First-principles data

## BiKLiTl in R3m, no. 160
DFT (PBEsol) results
frequency of the lowest Γ-point optical mode (negative values denote imaginary frequencies): 72.55 cm^-1

## MgMnNi2N in P4/mmm
MACE-MPA-0 (machine-learned potential) results
remark: without LO-TO splitting
ω_max(Γ): 549 cm^-1

## O30Ti7W6 in P3, no. 143
BLYP results
electronic density of states near the Fermi level (within about 0.4 eV): 0.252 states/eV per atom

## Al2GeSe in I-42d, no. 122, at 4 gigapascals
DFT (PBEsol) results
volume per atom: 22.4 Å³ per atom

## PuS in P6_3/mmc, no. 194, B4-type starting model
SOGGA results
electronic density of states near the Fermi level (within about 0.2 eV): 3.041 states/eV per atom
⟨vF⟩: 0.703 10⁵ m/s
spin polarization near the Fermi level: 92.12 %
largest atomic spin magnetic moment: 5.399 Bohr magnetons
ΔE relative to Pm-3m: 125.7 meV per atom

## O in Cmcm, started as P-1
optB88-vdW results
volume per atom: 11.4 Å³ per atom

## Co4MnPt in P2/m, no. 10
DFT (r2SCAN) results
magnetic moment: 1.86 μB per atom

## C2H6Zn in P2_1/c, no. 14, at 3 gigapascals
HSE06+D3 results
average electron effective mass: 1.63 m_0

## BaMg2O7Si2 in C2/c, no. 15, +1% uniaxial strain parallel to [100]
DFT (PBEsol) results
volume per atom: 13.2 Å³ per atom
experiment: unstrained BaMg2O7Si2 (C2/c): volume 13.19 Å³/atom (diffraction)

## C4N5S3 in P-1, no. 2, -2% uniaxial strain parallel to [010]
r²SCAN+D4 results
electronic density of states near the Fermi level (within about 0.4 eV): 0.184 states/eV per atom
E_strained − E_unstrained: 0.460 meV per atom
uniaxial stress (+ tensile, − compressive): -0.486 GPa

## Ba2F6Fe in I4/mmm, no. 139
TASK results
magnetic moment: 0.44 μB per atom

## Cd4SnSiO8 in P3m1
LDA+U results
computed energy gap: 0.63 eV

## AlCd2NS2 in Cmc2_1, no. 36
DFT (r2SCAN) results
formation energy: -0.87 eV/atom

## C4F2O2Tl in P-1, no. 2, +1.5% uniaxial strain parallel to [010]
DFT (r2SCAN) results
a: 3.632 Å
b lattice parameter: 6.885 Å
unit-cell parameter c: 10.15 Å
density ρ: 4.436 g/cm3
average nearest-neighbor distance: 1.484 Å
d_min(Tl–first shell): 2.785 Å
experiment: C4F2O2Tl (P-1): a = 3.718, b = 6.76, c = 10.202 Å (293 K, X-ray diffraction, on the paper's own axes)

## MgCdCl2 in C2/m
optB86b-vdW results
compression modulus: 16 GPa

## SiSnZr3 in Cmmm, no. 65
DFT (LDA) results
electronic density of states near the Fermi level (within about 0.2 eV): 0.792 states/eV per atom